Simulation summary

With GGA-PBE, we obtain for ZnSiN2 (space group R-3m) (-1% biaxial strain in the (0001) plane) a lattice parameter a of 2.815 Å, a c of 15.15 Å, a calculated density of 5.821 g/cc, a ⟨d_NN⟩ of 1.992 Å, a shortest Si–neighbor distance in the first coordination shell of 1.916 Å and a maximum first-shell bond length around silicon of 1.916 Å. With GGA-PBEsol, we obtain for AuLa2Ge3Si3 (space group No. 38) (external pressure of 4 GPa) a lattice parameter a of 4.096 Å, a lattice constant b of 3.992 Å, a c of 22.16 Å, a calculated density of 7.119 g/cc, a ⟨d_NN⟩ of 2.550 Å and a shortest Si–neighbor distance in the first coordination shell of 2.370 Å. Calculations on Tl3ClBr2 (space group P-6m2) with GGA-PBEsol yield a lattice parameter a of 4.412 Å, a c of 11.96 Å, a calculated density of 6.655 g/cc, a ⟨d_NN⟩ of 3.218 Å, a shortest Cl–neighbor distance in the first coordination shell of 3.169 Å and a maximum first-shell bond length around chlorine of 3.169 Å. With GGA-PBE, we obtain for TiHfGe2Si2 (space group No. 22) (biaxial ε_∥ = +1.2%, (001) plane) a lattice parameter a of 5.105 Å, a lattice constant b of 8.731 Å, a c of 8.867 Å, a calculated density of 7.191 g/cc, a ⟨d_NN⟩ of 2.650 Å and a shortest Hf–neighbor distance in the first coordination shell of 2.673 Å. Calculations on the indium gallium aluminum nitride InGaAl2N4 (space group No. 156) (+2% [0001] uniaxial strain) with GGA-PBE yield a lattice parameter a of 3.238 Å, a c of 10.88 Å, a calculated density of 4.952 g/cc, a ⟨d_NN⟩ of 1.956 Å, a shortest Ga–neighbor distance in the first coordination shell of 1.992 Å and a maximum first-shell bond length around gallium of 1.995 Å. Calculations on Au2PTe3I2 (space group No. 6) (biaxial ε_∥ = -1%, (001) plane) with GGA-PBE yield a lattice parameter a of 4.537 Å, a lattice constant b of 4.027 Å, a c of 13.31 Å, a calculated density of 7.251 g/cc, a ⟨d_NN⟩ of 2.814 Å and a shortest Te–neighbor distance in the first coordination shell of 2.525 Å. Calculations on WTiCN (space group No. 156) (-1% [0001] uniaxial strain) with GGA-PBEsol yield a lattice parameter a of 2.893 Å, a c of 5.505 Å, a calculated density of 10.73 g/cc, a ⟨d_NN⟩ of 2.153 Å, a shortest C–neighbor distance in the first coordination shell of 2.138 Å and a maximum first-shell bond length around carbon of 2.183 Å. Calculations on Au2CuInSn4 intermetallic (space group No. 10) (+0.75% [100] uniaxial strain) with r²SCAN yield a lattice parameter a of 5.548 Å, a lattice constant b of 4.328 Å, a c of 7.933 Å, a calculated density of 9.198 g/cc, a ⟨d_NN⟩ of 2.757 Å and a shortest In–neighbor distance in the first coordination shell of 2.774 Å. Calculations on BiSbSe3 (space group No. 160) (external pressure of 4 GPa) with r²SCAN yield a lattice parameter a of 4.024 Å, a c of 26.83 Å, a calculated density of 7.515 g/cc, a ⟨d_NN⟩ of 2.820 Å, a shortest Se–neighbor distance in the first coordination shell of 2.790 Å and a maximum first-shell bond length around selenium of 3.004 Å. With GGA-PBE, we obtain for GeSi7 (space group P-43m) a lattice parameter a of 5.499 Å, a calculated density of 2.688 g/cc, a ⟨d_NN⟩ of 2.377 Å, a shortest Ge–neighbor distance in the first coordination shell of 2.409 Å and a maximum first-shell bond length around germanium of 2.409 Å. Calculations on MnFeCo4Ni2 (space group P3m1) (-2% biaxial strain in the (0001) plane) with GGA-PBEsol yield a lattice parameter a of 2.404 Å, a c of 16.13 Å, a calculated density of 9.540 g/cc, a ⟨d_NN⟩ of 2.396 Å, a shortest Mn–neighbor distance in the first coordination shell of 2.371 Å and a maximum first-shell bond length around manganese of 2.456 Å. Calculations on AgCrSe2 (space group R3m) (+1% biaxial strain in the (0001) plane) with GGA-PBE yield a lattice parameter a of 3.792 Å, a c of 20.91 Å, a calculated density of 6.079 g/cc, a ⟨d_NN⟩ of 2.556 Å, a shortest Cr–neighbor distance in the first coordination shell of 2.539 Å and a maximum first-shell bond length around chromium of 2.595 Å. As measured, unstrained AgCrSe2 (layered R3m, ordered Ag) has a = 3.684, c = 21.238 Å (powder, 300 K, hexagonal setting, X-ray diffraction). With rev-vdW-DF2, we obtain for NbWP2Br2 (space group No. 187) a lattice parameter a of 3.268 Å, a c of 12.54 Å, a calculated density of 7.136 g/cc, a ⟨d_NN⟩ of 2.561 Å, a shortest Br–neighbor distance in the first coordination shell of 2.660 Å and a maximum first-shell bond length around bromine of 2.660 Å. Calculations on ε-iron monosilicide (space group No. 198) with GGA-PBEsol yield a lattice parameter a of 4.406 Å, a calculated density of 6.518 g/cc, a ⟨d_NN⟩ of 2.260 Å, a shortest Fe–neighbor distance in the first coordination shell of 2.260 Å and a maximum first-shell bond length around iron of 2.702 Å. In experiments on it, a = 4.489 Å (B20, 298 K) and the density is 6.1 g/cm³. With GGA-PBEsol, we obtain for the zirconium titanium vanadium silicide ZrTi2VSi4 (space group No. 47) (external pressure of 5 GPa) a lattice parameter a of 3.550 Å, a lattice constant b of 4.227 Å, a c of 7.547 Å, a calculated density of 5.135 g/cc, a ⟨d_NN⟩ of 2.556 Å and a shortest Ti–neighbor distance in the first coordination shell of 2.512 Å. Calculations on Al2In2P3Sb (space group No. 35) (P2-ordered) with GGA-PBEsol yield a lattice parameter a of 8.293 Å, a lattice constant b of 8.205 Å, a c of 5.833 Å, a calculated density of 4.169 g/cc and a ⟨d_NN⟩ of 2.470 Å. With GGA-PBEsol, we obtain for Zr4WC5 (space group R-3m) a lattice parameter a of 3.249 Å, a c of 39.85 Å, a calculated density of 8.324 g/cc, a ⟨d_NN⟩ of 2.283 Å, a shortest W–neighbor distance in the first coordination shell of 2.213 Å and a maximum first-shell bond length around tungsten of 2.213 Å. Calculations on TaSiC2 (space group No. 156) (-3% [11-20] uniaxial strain) with DFT-LDA yield a lattice parameter a of 3.175 Å, a c of 16.50 Å, a calculated density of 8.216 g/cc, a ⟨d_NN⟩ of 1.938 Å, a shortest Ta–neighbor distance in the first coordination shell of 2.018 Å and a maximum first-shell bond length around tantalum of 2.141 Å. With rev-vdW-DF2, we obtain for ZrWS3Se (space group No. 156) (external pressure of 2 GPa) a lattice parameter a of 3.440 Å, a c of 11.64 Å, a calculated density of 6.269 g/cc, a ⟨d_NN⟩ of 2.506 Å, a shortest W–neighbor distance in the first coordination shell of 2.440 Å and a maximum first-shell bond length around tungsten of 2.582 Å. With PBE+D3(BJ), we obtain for rhombohedral molybdenum disulphide a lattice parameter a of 3.152 Å, a c of 17.96 Å, a calculated density of 5.160 g/cc, a ⟨d_NN⟩ of 2.399 Å, a shortest Mo–neighbor distance in the first coordination shell of 2.398 Å and a maximum first-shell bond length around molybdenum of 2.399 Å. As measured, it has a = 3.16, c = 18.45 Å (molybdenite-3R) and a density of 5.0098 g/cm³ (3R, single crystal). With GGA-PBEsol, we obtain for Sc2InGaO6 (space group R3) (-2.25% biaxial strain in the (0001) plane) a lattice parameter a of 5.181 Å, a c of 14.31 Å, a calculated density of 5.547 g/cc, a ⟨d_NN⟩ of 1.996 Å, a shortest In–neighbor distance in the first coordination shell of 2.092 Å and a maximum first-shell bond length around indium of 2.241 Å. With GGA-PBEsol, we obtain for the lead tin titanium oxide Pb3SnTi2O9 (space group No. 123) a lattice parameter a of 3.982 Å, a c of 11.88 Å, a calculated density of 8.636 g/cc and a ⟨d_NN⟩ of 2.125 Å. With GGA-PBE, we obtain for RbAuC2N2 (space group R-3) (-0.8% biaxial strain in the (0001) plane) a lattice parameter a of 7.953 Å, a c of 26.61 Å, a calculated density of 3.429 g/cc, a ⟨d_NN⟩ of 1.621 Å, a shortest Rb–neighbor distance in the first coordination shell of 3.044 Å and a maximum first-shell bond length around rubidium of 3.107 Å. Calculations on the titanium tantalum nitride TiTaN2 (space group No. 187) (external pressure of 4 GPa) with r²SCAN yield a lattice parameter a of 2.934 Å, a c of 5.334 Å, a calculated density of 10.72 g/cc, a ⟨d_NN⟩ of 2.150 Å and an avg. NN distance at the Ta site (6 neighbors) of 2.167 Å.